Calculated properties

MnRh₃S₆ [P2₁, monoclinic] by r2SCAN+rVV10 => density ρ 5.79 g/cc, energy relative to competing phases 50 meV atom⁻¹, crystal binding energy relative to isolated atoms 4.61 eV atom⁻¹, total density of states (TDOS) at EF 0.26 per eV per atom
Rh₃Be₄ [R3̄, rhombohedral] by r²SCAN => V/N 10.2 A^3/atom
BiCuCr₂O₆ [Imm2, orthorhombic], transition: Curie by r2SCAN linear response, mean field => TC^MFA (linear response) 491 K
MgBe₂As₂ [P3̄m1, trigonal] by r2SCAN+rVV10 => density ρ 4.05 g/cc, energy relative to competing phases -73 meV atom⁻¹, crystal binding energy relative to isolated atoms 3.59 eV atom⁻¹
Fe₂Ir [Cmcm, orthorhombic] by r²SCAN => density ρ 12.90 g/cc, energy relative to competing phases 20 meV atom⁻¹, crystal binding energy relative to isolated atoms 5.64 eV atom⁻¹, total density of states (TDOS) at EF 0.40 per eV per atom
SiH₃I [P2₁/c, monoclinic] by HSE => calculated minimum direct energy gap 5.27 eV
NbSn₁₃ [P2/m, monoclinic] by r²SCAN => V/N 28.3 A^3/atom
CuAl₂PN₄ [I4̄2m, tetragonal] by r2SCANh => formation enthalpy -1.04 eV atom⁻¹
Cs₂FeCl₄ [Pnma, orthorhombic] by r2SCAN+rVV10 => formation enthalpy -1.88 eV atom⁻¹
GeSb₃AsTe₄ [P3m1, trigonal] by r2SCAN+D4 => formation enthalpy -0.06 eV atom⁻¹
Na₄FeO₃ [Cc, monoclinic] by r²SCAN => formation enthalpy -1.40 eV atom⁻¹; vs expt.: formation enthalpy = -1.563 eV/atom (298 K, acid solution calorimetry)
Sr2AgZn2P3 [P-3m1] by r²SCAN => formation enthalpy -0.83 eV atom⁻¹
anti-K2NiF4-type K₄OBr₂ by HSE => calculated minimum direct energy gap 2.20 eV
delafossite AuAlO₂ [R3̄m, rhombohedral] by r2SCAN+rVV10 => formation enthalpy -2.12 eV atom⁻¹
Pa₂Au [R3̄m, rhombohedral] by GGA-PBE => density ρ 15.43 g/cc, energy relative to competing phases 167 meV atom⁻¹, crystal binding energy relative to isolated atoms 5.74 eV atom⁻¹, total density of states (TDOS) at EF 1.97 per eV per atom
CuMgMn₃O₈ [C2/m, monoclinic] by r²SCAN => V/N 10.7 A^3/atom
Cr₂VO₆ [P4₂/mnm, tetragonal] by r²SCAN => largest atomic magnetic moment 2.01 Bohr magnetons, saturation magnetisation μ_0M_s 0.68 T, abs((N_↑ − N_↓)/(N_↑ + N_↓)) at EF 100 %, energy of the lowest non-ferromagnetic order relative to the ferromagnetic state 20 meV per magnetic atom
Cs₂Ag₃Se₂Cl [R3̄m, rhombohedral] by GGA-PBE => net magnetic moment μ 0.00 μ_B/atom
rock-salt calcium telluride [Fm3̄m, cubic] by HSE => formation enthalpy -1.85 eV atom⁻¹; vs expt.: formation enthalpy = -263.6 kJ/mol, or -1.366 eV/atom (B1, 298.15 K)
SrCdGe [P6₃/mmc, hexagonal] by r²SCAN => density ρ 5.55 g/cc, energy relative to competing phases -62 meV atom⁻¹, crystal binding energy relative to isolated atoms 2.82 eV atom⁻¹, total density of states (TDOS) at EF 0.04 per eV per atom
BaFe(CN)₃ [P6₃/m, hexagonal] by r2SCAN+rVV10 (remark: the magnetic order is undecided) => net magnetic moment μ 0.00 μ_B/atom
BaAgGe [R32, rhombohedral] by r²SCAN => V/N 27.6 A^3/atom
Mn₃Ni₂Be₄Tl [I4/mmm, tetragonal] by r2SCAN+rVV10 => net magnetic moment μ 0.00 μ_B/atom
molybdenum trifluoride [Fd3̄m, cubic] by r2SCAN+U => largest atomic magnetic moment 1.75 Bohr magnetons, saturation magnetisation μ_0M_s 0.00 T, energy of the lowest non-ferromagnetic order relative to the ferromagnetic state -18 meV per magnetic atom; vs expt.: MoF3 (distorted ReO3 type, R-3c): ordered moment = 3 μB (for Mo)